First-principles data

r2SCAN+rVV10 run on WB2S4 (space group P-3m1) finished: mean atomic volume = 16 Å^3/atom
r2SCAN meta-GGA run on CaTm12H4O11F12 (space group P3m1) finished: mean atomic volume = 12 Å^3/atom
r2SCAN meta-GGA run on PtGa2Te2 (space group R-3m) finished: mean atomic volume = 25 Å^3/atom
HSEsol run on GeSi2Se6 (space group C2/c) finished: mean atomic volume = 26 Å^3/atom
r2SCAN+U run on Ba3Y2Cu2PtO10 (space group C2/m) finished: mean atomic volume = 14 Å^3/atom [lab value: volume 14.38 Å³/atom (diffraction)]
r2SCAN+rVV10 run on Zn2AlPSe2 (space group Cmc21) finished: mean atomic volume = 22 Å^3/atom
r2SCAN meta-GGA run on WMn3B4 (space group Amm2) finished: mean atomic volume = 9 Å^3/atom
r2SCAN meta-GGA run on Ba3Be4Si4B4O21 (space group Pmn21) finished: mean atomic volume = 10 Å^3/atom
r2SCAN+rVV10 run on CdSe2 (space group Pnnm) finished: mean atomic volume = 25 Å^3/atom
DFT (PBEsol) run on Cu6BeSe2 (space group P-4m2) finished: mean atomic volume = 14 Å^3/atom
r2SCAN meta-GGA run on Cu4VO5 (space group P1) finished: mean atomic volume = 12 Å^3/atom
r2SCAN meta-GGA run on Tm2AsS (space group R-3m) finished: mean atomic volume = 22 Å^3/atom